Computed values

Ga4SnSe7 (#7), at the r2SCAN+rVV10 geometry by DD-r2SCANH with spin-orbit coupling => computed least direct gap 2.97 eV [measured: band gap = 2.55 eV (monoclinic, single crystal)]
Fe2Ge3 (#116) by BLYP => net magnetic moment 0.00 μB per atom
alpha-BeH2 by PBEsol, Reuss's bound, as under hydrostatic pressure => bulk modulus 27 GPa
La2MgTiO6 (P21/c) by revPBE => electronic permittivity 5.15
monoclinic WO3 (P21/c), on the r2SCAN structure by G0W0 and the Bethe-Salpeter equation, for the lowest exciton, which may be dark or indirect => computed optical gap 2.70 eV [measured: band gap = 2.61 eV (monoclinic, powder, UV-vis diffuse reflectance)]
Cs2Cd3Te4 (#72) by BLYP => volume 44.7 Å³ per atom [measured: volume = 37.08 Å³/atom (diffraction)]
CaMn2O4 marokite by MS2 => formation energy -2.33 eV per atom
RbSc(SeO3)2 (#186) by PBE0 => formation energy -1.81 eV per atom